Simulation summary

- Co-Ru-Cu compound Co3Ru4Cu5 (P3m1): r²SCAN+rVV10 magnetic moment 0.5 Bohr magnetons per atom
- Pt2In (P63/mmc), on the lattice of Ni2In: OFR2 density of electronic states g(E) within roughly 0.2 eV on either side of the Fermi level 0.259 states/eV per atom
- SrCuSi2 (Cmcm): r2SCAN meta-GGA formation energy per atom -0.4 eV/atom
- magnesium zinc oxide (MgZn2O3) (P3m1), +2.4% uniaxial strain along [11-20], other dimensions held: HSE06 hybrid DFT calculated VBM–CBM gap 2.7 eV; vs measured: MgZn2O3 (alloy, P63mc): band gap 3.99 eV (film, optical transmission)
- Sr-Ag compound SrAg5 (F-43m): DFT (PBEsol) isotropic Poisson ratio (VRH) 0.384, polycrystalline longitudinal elastic wave velocity v_l 3.466 km s⁻¹, polycrystalline shear wave velocity 1.505 km s⁻¹, Θ_D (elastic) 186.3 K
- Ti-Co-Zn compound TiCo2Zn3 (Cmmm): DFT (PBEsol) density of electronic states g(E) within roughly 0.2 eV on either side of the Fermi level 0.801 states/eV per atom, spin polarisation of the electronic states near the Fermi level -32.48 %, largest atomic spin magnetic moment 0.775 Bohr magnetons
- C2H4Sb4 (Cc), at 1.5 GPa: evGW0@r²SCAN calculated VBM–CBM gap 0.7 eV
- Mg3CdPbSeTe4 (Cm): GAM m_e* 0.44 m₀